{"compound": "trigonal CdHgSSe", "space_group": "P3m1, No. 156", "system": "-1.6% biaxial strain in the (0001) plane", "method": "DFT-r2SCAN", "strain perpendicular to the (0001) plane [%]": 1.485}
{"compound": "monoclinic Ca2IrInO6 (calcium iridium indium oxide)", "space_group": "C2/m, No. 12", "method": "DFT (LDA)", "remark": "doubtful: the cells may be in different spin or electronic states, so their differences needn't come from the stated change", "density of electronic states g(E) within roughly 0.2 eV on either side of the Fermi level [states/eV per atom]": 0.637}
{"compound": "monoclinic Ba2CuAg3O4 (barium copper silver oxide)", "space_group": "C2/m, No. 12", "system": "-1.2% biaxial strain in the (001) plane", "method": "DFT-r2SCAN", "strain energy [meV/atom]": 1.804, "average of the two in-plane principal stresses (tension taken as positive) [GPa]": -1.174}
{"compound": "monoclinic In6N2P3As", "space_group": "Cm, No. 8", "method": "PET-OMat-S (machine-learned potential)", "mean atomic volume [Å³ per atom]": 23.0}
{"compound": "orthorhombic Mn2HfWO8 (manganese hafnium tungsten oxide)", "space_group": "Cmmm, No. 65", "method": "DFT-PBEsol", "remark": "without LO-TO splitting", "highest-frequency Γ mode without LO–TO splitting [cm^-1]": 770}
{"compound": "Mo2IrO6", "space_group": "P-3m1", "method": "DFT-PBEsol", "remark": "not the ground state", "polycrystalline shear wave velocity [km/s]": 3.291, "elastic Debye temperature θ_D [K]": 515.3}
{"compound": "orthorhombic GaAlSe3 (gallium aluminum selenide)", "space_group": "Cmc21, No. 36", "system": "+2.4% biaxial strain in the (010) plane, other dimensions held", "method": "rev-vdW-DF2", "m_e* [m₀]": 0.12}
{"compound": "orthorhombic intermetallic Hf5Pd", "space_group": "Cmmm, No. 65", "method": "vdW-DF2", "density of electronic states g(E) within roughly 0.2 eV on either side of the Fermi level [states/eV per atom]": 1.375}
{"compound": "Tl2S", "space_group": "P-3m1", "experiment": "volume = 28.71 Å³/atom (diffraction)", "method": "DFT-HSE06", "mean atomic volume [Å³ per atom]": 33.4}
{"compound": "tetragonal SiTe2", "space_group": "I4/mcm, No. 140", "method": "PBEsol+D3(BJ)+SOC", "theoretical lowest direct band-gap energy E_dir [eV]": 0.227}
{"compound": "monoclinic KVSe2O8", "space_group": "C2/m, No. 12", "system": "on the lattice of KVS2O8", "method": "LDA+U+SOC", "maximum spin magnetic moment on a single atom [μ_B]": 1.825, "magnitude of the largest atomic orbital magnetic moment [μ_B]": 0.051}
{"compound": "triclinic Sn2S3Se", "space_group": "P-1, No. 2", "system": "-3.6% biaxial strain in the (001) plane, other dimensions held", "method": "r2SCAN+D3(BJ)", "remark": "doubtful", "m_e* [m₀]": 0.34}
{"compound": "Cd4SSe2Te", "space_group": "P4/mmm", "method": "MACE-MPA-0 (machine-learned potential)", "elastic tensor component C44 [GPa]": 21.61, "ν (Hill average)": 0.295, "polycrystalline longitudinal sound velocity [km/s]": 3.456, "polycrystalline shear wave velocity [km/s]": 1.863, "elastic Debye temperature θ_D [K]": 213.1}
{"compound": "tetragonal Na2InAlSe4 (sodium indium aluminum selenide)", "space_group": "I-4, No. 82", "method": "DFT-HSE06", "formation energy [eV per atom]": -1.07}
{"compound": "orthorhombic InSb (indium antimonide)", "space_group": "Cmcm, No. 63", "method": "DFT-r2SCAN", "density of electronic states g(E) within roughly 0.4 eV on either side of the Fermi level [states/eV per atom]": 0.377, "structural energy difference relative to the C2/m form [meV/atom]": -199.3}
{"compound": "trigonal Pb2Cd3SnS6 (lead cadmium tin sulfide)", "space_group": "P3m1, No. 156", "system": "on the lattice of Pb2Cd3SnSe6", "method": "DFT-r2SCAN", "remark": "doubtful: a control may not isolate what it is meant to, or may not be quite as described", "optical transition energy (median) [eV]": 3.767}
{"compound": "hexagonal GaSe (gallium selenide)", "space_group": "P63/mmc, No. 194", "experiment": "GaSe (P-6m2): volume = 24.14 Å³/atom (diffraction)", "method": "PET-OMat-S (machine-learned potential)", "mean atomic volume [Å³ per atom]": 26.0}
{"compound": "orthorhombic CsMg2Cd2As3 (cesium magnesium cadmium arsenide)", "space_group": "Pmmm, No. 47", "method": "DFT-PBEsol", "formation energy [eV per atom]": -0.46}
{"compound": "Y3Co2In4", "space_group": "P-6", "method": "DFT-r2SCAN", "a [Å]": 7.807, "c-axis length [Å]": 3.654, "ρ_calc [g/cc]": 7.265, "average distance from each atom to its closest neighbor [Å]": 2.769}
{"compound": "orthorhombic Nb3WCN2", "space_group": "Imm2, No. 44", "method": "PET-OMAD-S (machine-learned potential)", "min. optical phonon freq. at Γ (imag. as negative) [cm^-1]": 101.3}
{"compound": "orthorhombic intermetallic Fe2CoPd", "space_group": "Cmmm, No. 65", "method": "PET-OMat-S (machine-learned potential)", "remark": "without LO-TO splitting", "highest-frequency Γ mode without LO–TO splitting [cm^-1]": 298}
{"compound": "trigonal Cd2TeCl2", "space_group": "P-3m1, No. 164", "method": "HSE06+D3(BJ)", "mean atomic volume [Å³ per atom]": 25.4}
{"compound": "triclinic C4H10N4Se2", "space_group": "P-1, No. 2", "system": "at 4 GPa", "method": "r2SCAN+D3(BJ)", "mean atomic volume [Å³ per atom]": 8.7}
{"compound": "CdSnSeTe", "system": "sheet, +2% biaxial strain in its plane", "method": "PET-OMat-S (machine-learned potential)", "min. optical phonon freq. at Γ (imag. as negative) [cm^-1]": 22.58}
{"compound": "defect chalcopyrite MnGa2Se4", "experiment": "a = 5.677, c = 10.761 Å (defect chalcopyrite)", "method": "DFT-HSE06", "a [Å]": 5.744, "c-axis length [Å]": 10.85, "ρ_calc [g/cc]": 4.732, "average distance from each atom to its closest neighbor [Å]": 2.443, "shortest bond length from Ga to its first coordination sphere [Å]": 2.422, "distance from gallium to the furthest atom in its first coordination sphere [Å]": 2.423}
{"compound": "Sc2Sb2STe5", "system": "sheet", "method": "DFT-HSE06", "remark": "doubtful", "CBM depth below vacuum [eV]": 3.93}
{"compound": "monoclinic BaSrMgLaTe4", "space_group": "P2/m, No. 10", "method": "PET-OMat-S (machine-learned potential)", "min. optical phonon freq. at Γ (imag. as negative) [cm^-1]": 46.28}
{"compound": "trigonal intermetallic Fe3Co3Pt4", "space_group": "P3m1, No. 156", "method": "MACE-MPA-0 (machine-learned potential)", "remark": "without LO-TO splitting", "highest-frequency Γ mode without LO–TO splitting [cm^-1]": 239}
{"compound": "Ru3CoPt2Ni2", "space_group": "Pmmm", "method": "TM", "density of electronic states g(E) within roughly 0.2 eV on either side of the Fermi level [states/eV per atom]": 1.296, "spin polarisation in the vicinity of the Fermi level [%]": -10.68, "maximum spin magnetic moment on a single atom [μ_B]": 1.602}
{"compound": "orthorhombic intermetallic V2Pd3Pt3", "space_group": "Fmmm, No. 69", "method": "DFT-PBEsol", "mean atomic volume [Å³ per atom]": 14.3}
{"compound": "monoclinic In5GaP4Sb2", "space_group": "Cm, No. 8", "system": "-0.8% biaxial strain in the (001) plane", "method": "DFT-r2SCAN", "strain energy [meV/atom]": 1.187, "average of the two in-plane principal stresses (tension taken as positive) [GPa]": -0.850}
{"compound": "trigonal Hf3SSeTe4", "space_group": "P3m1, No. 156", "system": "at 2 GPa", "method": "r2SCAN+D3(BJ)", "density of electronic states g(E) within roughly 0.2 eV on either side of the Fermi level [states/eV per atom]": 0.170}